Calculated properties

AgInCuSn (Pm) (at 3 GPa) was studied in GGA-PBEsol, where its volume equals 19 Å³/atom.
CdSnO2 (P4mm) (under 0.5 GPa) was studied in PBE+D3(BJ), where its volume equals 17 Å³/atom.
Within GGA-PBEsol, cubic NaTaO3 (+1% (001) biaxial strain) (remark: doubtful) is found to have an electron effective mass of 0.39 m_e.
β-SnSe (Cmcm) (-2% (010) biaxial strain) was studied in rev-vdW-DF2 (remark: without LO-TO splitting), where its highest zone-center phonon equals 149 cm-1.
Within rev-vdW-DF2, Ti2FeAlO6 (Pmm2) is found to have a magnetic moment of 0.5 μB/atom.
Within PBE+D3(BJ), Al2BP3 (C222) (remark: doubtful: it includes the strain energy of another functional's geometry) is found to have a formation energy of -0.4 eV/atom.
sinoite (Si2N2O) (+3% (100) biaxial strain) was studied in PBE+D3, where its electron effective mass equals 0.45 m_e.
Within GGA-PBEsol, Li5F3Cl2 (R-3m) (under 3 GPa) is found to have a volume of 11 Å³/atom.
Within r2SCAN meta-GGA, Ni3Cu3Sn2 (Pmm2) (+3.6% uniaxial deformation along [001]) is found to have a density of states within about 0.2 eV of the Fermi level of 0.549 states/eV per atom.
Within GGA-PBEsol, 4H-SiC (-1% uniaxial deformation along [0001]) is found to have a mean transverse strain of 0.097 %.
Within SCAN, Si4Ge3Sn (P3m1) is found to have a density of states within about 0.2 eV of the Fermi level of 0.059 states/eV per atom.
ZrS (P4/nmm) (-1.5% (001) biaxial strain) was studied in SevenNet-l3i5 (machine-learned potential), where its energy relative to the unstrained cell equals 6.743 meV/atom and its mean in-plane stress, positive in tension equals -4.217 GPa.
Within MACE-MPA-0 (machine-learned potential), WTiSi2 (P-6m2) is found to have a volume of 15 Å³/atom.
spinel MgRh2O4 was studied in MACE-MPA-0 (machine-learned potential), where its volume equals 12 Å³/atom. In experiments on it, the volume is 11.08 Å³/atom (diffraction).
Within GGA-PBEsol, Bi2O2Se (I4/mmm) (-1.5% uniaxial deformation along [001]) (remark: without LO-TO splitting) is found to have a highest zone-center phonon of 442 cm-1.
Within PET-OMat-S (machine-learned potential), MgCdSSe (R3m) (+1.2% uniaxial strain along [0001]) is found to have a lowest optical phonon at the zone centre (negative if imaginary) of 48.64 cm⁻¹.
Within GGA-PBE, Mg2CdZnO4 (R3m) (at 3 GPa) is found to have a change in volume of -1.946 %.
Within SevenNet-l3i5 (machine-learned potential), PtMgO2 (R-3m) is found to have a volume of 12 Å³/atom.
CuAu-I ordered Ga0.5In0.5As (P-4m2) was studied in GGA-PBEsol, where its density equals 5.468 g/cm³, its mean distance to the nearest neighbour equals 2.513 Å, its lattice constant a equals 4.146 Å, its lattice constant c equals 5.906 Å and its mean distance from the As site to its 4 nearest neighbours equals 2.547 Å.
Within GGA-PBEsol, Na3AgS2 (Ibam) (-0.5% biaxial strain in the (001) plane) is found to have a lowest optical phonon at the zone centre (negative if imaginary) of 21.30 cm⁻¹, a mean electronic relative permittivity of 4.183 and a long-wavelength refractive index (mean over directions) of 2.045.
FeB-type MnB (+1.5% (001) biaxial strain) was studied in GGA-PBEsol, where its longest distance from Mn to its first shell of neighbours equals 2.185 Å and its strain normal to the (001) plane equals -0.848 %.
A sheet of MoPtSe2Te2 (cell parameters taken from ZrPtSe2Te2) was studied in DFT-LDA, where its density of states within about 0.2 eV of the Fermi level equals 0.817 states/eV per atom, its spin polarisation near the Fermi level equals 12.95 % and its largest spin moment on one atom equals 0.376 μB.
Within PET-OMAD-S (machine-learned potential), Y2BiO2 (I4/mmm) (-0.75% (001) biaxial strain) is found to have an energy relative to the unstrained cell of 1.335 meV/atom and a mean in-plane stress, positive in tension of -1.451 GPa.
In2GaAl3P6 (Cm) was studied in GFN1-xTB (tight binding), where its bulk modulus equals 70 GPa.
VCoSn (P-62c) was studied in GGA-PBE, where its calculated gap between filled and empty bands at the mesh's k-points, which can be wider than the band gap (0 if under 0.1 eV) equals 0.00 eV.
Within GGA-PBE, Ta5HfC3Si3 (Cm) (remark: doubtful: it includes the strain energy of another functional's geometry) is found to have a formation energy of -0.5 eV/atom.
Zn2InAlO5 (P63/mmc) (-1% (0001) biaxial strain) was studied in WC, where its energy relative to the unstrained cell equals 1.993 meV/atom and its mean in-plane stress, positive in tension equals -2.953 GPa.
BaCaSn2O6 (P4/mmm) was studied in r2SCAN meta-GGA, where its density equals 6.251 g/cm³, its mean distance to the nearest neighbour equals 2.204 Å, its lattice constant a equals 5.774 Å, its lattice constant c equals 4.070 Å and its mean distance from the Ca site to its 12 nearest neighbours equals 2.857 Å.
WReSe3Te (P3m1) was studied in SCAN, where its density of states within about 0.2 eV of the Fermi level equals 0.525 states/eV per atom.
Within GGA-PBEsol, V3Mn3Sn2 (Pm) (under 7.5 GPa) is found to have a longest distance from V to its first shell of neighbours of 3.075 Å and a change in volume of -4.715 %.
Within r2SCAN meta-GGA, K2TeOF4 (Cmcm) is found to have a lattice constant a of 6.247 Å, a lattice constant b of 13.40 Å, a lattice constant c of 6.624 Å, a density of 3.568 g/cm³, a mean distance to the nearest neighbour of 2.169 Å and a shortest distance from F to its first shell of neighbours of 2.072 Å. In the lab, K2TeOF4 (Cmcm) shows a = 6.3, b = 13.989, c = 6.517 Å (diffraction, on the paper's own axes).
Within GGA-PBEsol, Cd3MgZn2O6 (P31m) (remark: without LO-TO splitting) is found to have a highest zone-center phonon of 542 cm-1.